Computed values

When AsBi2Rh4Sb (Pm) is calculated with r2SCAN meta-GGA, the volume per atom is 19.3 Å³ per atom.

We ran r²SCAN+D4 on AgXeF9 (I4/m) and found that its volume per atom is 14.2 Å³ per atom.

When FeO5SiTi (C2/c) is calculated with r2SCAN meta-GGA, the volume per atom is 11.3 Å³ per atom.

When Ni2O4Ti (Cmmm) is calculated with r²SCAN+U, the volume per atom is 10.5 Å³ per atom.

We ran r2SCAN meta-GGA on antiperovskite Mn3PtN (Pm-3m) and found that its volume per atom is 12.7 Å³ per atom. In experiments on it, the volume is 12.53 Å³/atom (diffraction).

We ran r2SCAN meta-GGA on AuBaCuH (P3m1) and found that its volume per atom is 20.7 Å³ per atom.

We ran r2SCAN meta-GGA on Ca3MgO8Si2 (C2/c) and found that its volume per atom is 11.7 Å³ per atom. When it is measured, the volume is 11.76 Å³/atom (293 K, diffraction).

We ran r²SCAN+U on F12Fe2Mn3 (P2/c) and found that its volume per atom is 12.5 Å³ per atom.